Calculated properties

GGA-PBEsol predicts that TaSi$_4$C$_5$ [P3m1, no. 156] (+1.5% biaxial strain parallel to (0001), zero out-of-plane strain) has a D(E) averaged from about 0.2 eV below to about 0.2 eV above E$_F$ of 0.257 states/eV per atom, an E$_{strained}$ − E$_{unstrained}$ of 8.201 meV per atom and a direction-averaged in-plane stress σ$_{ip}$ (positive for tension) of 7.802 GPa. DFT-LDA gives CrB-type ZrSi (-0.75% isotropic strain within the (010) plane) a D(E) averaged from about 0.2 eV below to about 0.2 eV above E$_F$ of 0.260 states/eV per atom, an E$_{strained}$ − E$_{unstrained}$ of 2.114 meV per atom and a direction-averaged in-plane stress σ$_{ip}$ (positive for tension) of -2.795 GPa. When BaTiO3 (Amm2) is measured, the volume is 12.85 Å³/atom (diffraction). PET-OMAD-S (machine-learned potential) predicts that orthorhombic BaTiO$_3$ has a cell volume per atom of 13 A^3/atom. EAM (force field) gives MoCoAl$_{10}$ [R-3, no. 148] (uniaxial strain ∥ [1-100]: -1.5%) an E$_{strained}$ − E$_{unstrained}$ of 1.194 meV per atom and a stress along the uniaxial loading direction (positive for tension) of -1.594 GPa. GGA-PBEsol gives MgZnSi2N4 [Pc] a m$_e$* of 0.35 m0. In experiments on unstrained NbN (Fm-3m), the band gap is 0 eV (a metal, no gap). r²SCAN predicts that delta′-NbN (uniaxial strain ∥ [0001]: +2%) has a calculated bandgap energy of 0.0 eV. GGA-PBE gives Ta$_4$C$_5$ [I4/m, no. 87] (+1% isotropic strain within the (001) plane) a D(E) averaged from about 0.2 eV below to about 0.2 eV above E$_F$ of 0.367 states/eV per atom, an E$_{strained}$ − E$_{unstrained}$ of 3.724 meV per atom and a direction-averaged in-plane stress σ$_{ip}$ (positive for tension) of 4.793 GPa. GGA-PBEsol predicts that GeSn2N4 [P21/m] (remark: without LO-TO splitting) has a highest Γ-point phonon frequency of 834 1/cm.